DFT results

zinc-blende ZnS | DFT-PBEsol | average volume per atom 19.2 Å³ per atom; vs lab value: volume 19.84 Å³/atom (diffraction)
alpha-Ga2O3 (R-3c) | DFT-PBEsol | average volume per atom 9.7 Å³ per atom; vs lab value: Ga2O3 (C2/m): volume 10.44 Å³/atom (273 K, diffraction)
wurtzite aluminum nitride (P63mc, #186), 12 GPa | CHGNet 0.3.0 (machine-learned potential) | average volume per atom 10.0 Å³ per atom; vs lab value: AlN (P63mc) at ambient pressure: volume 10.43 Å³/atom (diffraction)
GeSi2O6 (C222, #21) | DFT (LDA) | average volume per atom 14.1 Å³ per atom
HfTiCl8 (hafnium titanium chloride) (P2, #3) | SevenNet-l3i5+D3(BJ) (machine-learned potential) | average volume per atom 25.9 Å³ per atom
InCu7O4 (C2/m) | DFT-PBEsol | average volume per atom 13.9 Å³ per atom
tantalum metal (Im-3m, #229) | DFT-r2SCAN | average volume per atom 18.2 Å³ per atom; vs lab value: volume 18.01 Å³/atom (diffraction)
Al2NP (P3m1, #156), (0001) biaxial strain, ε = -1% | DFT-PBEsol | average volume per atom 14.7 Å³ per atom
L12 WCo3 | r2SCAN+rVV10 | average volume per atom 11.2 Å³ per atom; vs lab value: WCo3 (P63/mmc): volume 11.69 Å³/atom (diffraction)
CdSn3O4 (cadmium tin oxide) (P4mm, #99) | optB88-vdW | average volume per atom 18.9 Å³ per atom
AuInSe2 (gold indium selenide) (P3m1, #156) | DFT-PBEsol | average volume per atom 27.5 Å³ per atom
VNbN2 (vanadium niobium nitride) (P4/mmm, #123) | DFT-PBE | average volume per atom 10.0 Å³ per atom